Calculations on Ba2ZrPbO6 (space group I4/m) with GGA-PBEsol yield a static dielectric constant κ of 31.3. With HSE, we obtain for NbTaBaO6 (space group Cm, no. 8) (remark: doubtful: it includes the strain energy of another functional's geometry) a formation energy referenced to the C2/m phases of BaTa2O6 and BaNb2O6 of -0.163 meV atom⁻¹. Calculations on Al2GaInSb4 (space group Amm2, no. 38) with PET-OMat-S (machine-learned potential) yield a Hill-averaged shear modulus G_H of 24.25 GPa, a polycrystalline Young's modulus (Hill) of 61.44 GPa, a Poisson's ratio (Voigt–Reuss–Hill average) of 0.267, an empirically predicted hardness H_V of 3.662 GPa, a speed of sound (longitudinal, polycrystalline) of 4.007 km s⁻¹ and a polycrystalline transverse sound velocity of 2.260 km s⁻¹. Calculations on MoCr2Al (space group Fm-3m) with PET-OMat-S (machine-learned potential) yield an incompressibility of 152 GPa. With r2SCAN+D3(BJ), we obtain for SnIrSe4 (space group C2/m, no. 12) (-0.8% (100) biaxial strain) a unit-cell parameter a of 11.57 Å, a lattice parameter b of 3.684 Å, a lattice constant c of 6.593 Å, a volumetric mass density of 7.579 g/cc, an average nearest-neighbour interatomic distance of 2.514 Å and a minimum first-shell coordination distance d_min of Sn of 2.683 Å. With GGA-PBEsol, we obtain for AlZnFe (space group Fmm2, no. 42) a total magnetic moment per atom of 0.16 μB per atom. Experiment gives SnPdPr (Pnma) a volume of 23.26 Å³/atom (diffraction). Calculations on SnPdPr (space group P-62m, no. 189) with SevenNet-l3i5 (machine-learned potential) yield a volume of 23.9 Å^3/atom. Calculations on V4WRu (space group P4/mmm) with GGA-PBEsol (remark: without LO-TO splitting) yield a highest Γ-point phonon frequency of 335 cm⁻¹. Calculations on AlInP2 (space group R3m, no. 160) with r²SCAN yield a volume of 23.1 Å^3/atom. With DD-RSH-CAM, we obtain for Cd2MgF6 (space group P-31m, no. 162) a calculated direct gap E_g,dir of 10.16 eV. With GGA-PBEsol, we obtain for W3Nb (space group P4/mmm, no. 123) a volumetric mass density of 16.65 g/cc, an average nearest-neighbour interatomic distance of 2.753 Å, a unit-cell parameter a of 4.495 Å, a lattice constant c of 3.179 Å and an average distance from the W site to its 8 nearest neighbors of 2.753 Å. Calculations on AlIn4Sb5 (space group I-4m2, no. 119) with GGA-PBEsol yield a c44 of 28.28 GPa, a Poisson's ratio (Voigt–Reuss–Hill average) of 0.288, an empirically predicted hardness H_V of 3.293 GPa, a speed of sound (longitudinal, polycrystalline) of 3.676 km s⁻¹, a polycrystalline transverse sound velocity of 2.004 km s⁻¹ and an elastic Debye temperature θ_D of 206.5 K. Calculations on GaNi2La (space group R-3m, no. 166) (same cell size and shape as LaNi2Si) with GGA-PBEsol yield a mean magnitude of the group velocity on the Fermi surface of 4.099 10⁵ m/s, an isotropically averaged Drude plasma energy of 4.965 eV, an in-plane Drude plasma frequency of 5.393 eV, a c-axis Drude plasma frequency of 3.974 eV, a directionally averaged resistivity–mean free path product of 9.972 10⁻¹⁶ Ω m² and a (ρλ)_ab of 8.582 10⁻¹⁶ Ω m². Calculations on PtSrO3 (space group Imma, no. 74) (-2% (100) biaxial strain) with GGA-PBEsol yield a volume of 12.1 Å^3/atom. With vdW-DF3-opt1, we obtain for Zn5Ti (space group P2/m, no. 10) a volume of 14.2 Å^3/atom. With HSE, we obtain for Sc4SnSe7 (space group P-3m1, no. 164) a calculated direct gap E_g,dir of 1.908 eV. With LAK, we obtain for TiTa2AlC2 (space group P63/mmc) (on the lattice of TiMo2AlC2) an average DOS within approximately ±0.4 eV of the Fermi level of 0.246 states/eV per atom. Measurements on GaTe (C2/m) find a volume of 29.94 Å³/atom (diffraction). Calculations on NaCl-type gallium(II) telluride with PET-MAD-S 1.6 (machine-learned potential) yield a volume of 25.2 Å^3/atom. With rSCAN, we obtain for thortveitite-type scandium disilicate (remark: doubtful: it includes the strain energy of another functional's geometry) an E_form of -3.49 eV per atom. With OFR2, we obtain for In3GaAlP5 (space group R3m) a hole effective mass (harmonic mean over directions) of 0.218 m0. Calculations on CdMgRb2F6 (space group Fm-3m, no. 225) (+2.25% (001) biaxial strain) with r2SCAN+SOC yield a total energy per atom referenced to zero strain of 6.410 meV atom⁻¹ and an average in-plane stress (tensile positive) of 2.887 GPa. With GGA-PBEsol, we obtain for ScYN2 (space group Pmmn, no. 59) an incompressibility of 188 GPa. Calculations on AuNbHf2 (space group P4/mmm, no. 123) with r²SCAN yield an average DOS within approximately ±0.2 eV of the Fermi level of 0.883 states/eV per atom and a mean magnitude of the group velocity on the Fermi surface of 4.452 10⁵ m/s. With PET-OMat-S (machine-learned potential), we obtain for SnMnSr2O6 (space group I4/m, no. 87) (+2.4% (001) biaxial strain) a volume of 13.0 Å^3/atom. Calculations on GaSi3C3N (space group Pm, no. 6) with GGA-PBEsol yield a minimum optical phonon frequency ω_min at the Γ point (imaginary modes negative) of 179.5 cm⁻¹, an average ε_∞ of 6.784 and a long-wavelength refractive index n_∞ averaged over polarisation directions of 2.605. Calculations on Al3In3P2Sb4 (space group P3m1, no. 156) (at a pressure of 3 GPa) with PET-OMAD-S (machine-learned potential) yield a minimum optical phonon frequency ω_min at the Γ point (imaginary modes negative) of 25.16 cm⁻¹. With GGA-PBEsol, we obtain for Ga5RhZr3 (space group P-62m, no. 189) an E_form of -0.73 eV per atom. With GGA-PBEsol, we obtain for ZnCoZrSc (space group P4mm, no. 99) an average DOS within approximately ±0.2 eV of the Fermi level of 0.825 states/eV per atom, a mean magnitude of the group velocity on the Fermi surface of 2.555 10⁵ m/s, a DOS spin polarization near E_F of -4.78 %, a Hill-averaged shear modulus G_H of 42.96 GPa, a polycrystalline Young's modulus (Hill) of 114.1 GPa and a c11 of 156.3 GPa. With MACE-MPA-0 (machine-learned potential), we obtain for Ga3AuLa (space group I4mm, no. 107) a volume of 21.2 Å^3/atom. Calculations on GaCuGe (space group F-43m, no. 216) with r²SCAN yield an average DOS within approximately ±0.2 eV of the Fermi level of 0.304 states/eV per atom, a mean magnitude of the group velocity on the Fermi surface of 11.42 10⁵ m/s, a Hill-averaged shear modulus G_H of 28.66 GPa, a polycrystalline Young's modulus (Hill) of 78.11 GPa, a c11 of 120.6 GPa and a c12 of 82.23 GPa. With MACE-MPA-0 (machine-learned potential), we obtain for MgB2GeN4 (space group I-42m, no. 121) (under uniaxial strain of +2.4% in the [100] direction, other dimensions fixed) a total energy per atom referenced to zero strain of 4.877 meV atom⁻¹ and an axial stress under uniaxial loading (tensile positive) of 7.520 GPa. With r²SCAN, we obtain for CoYF6 (space group R-3, no. 148) a total magnetic moment per atom of 0.50 μB per atom.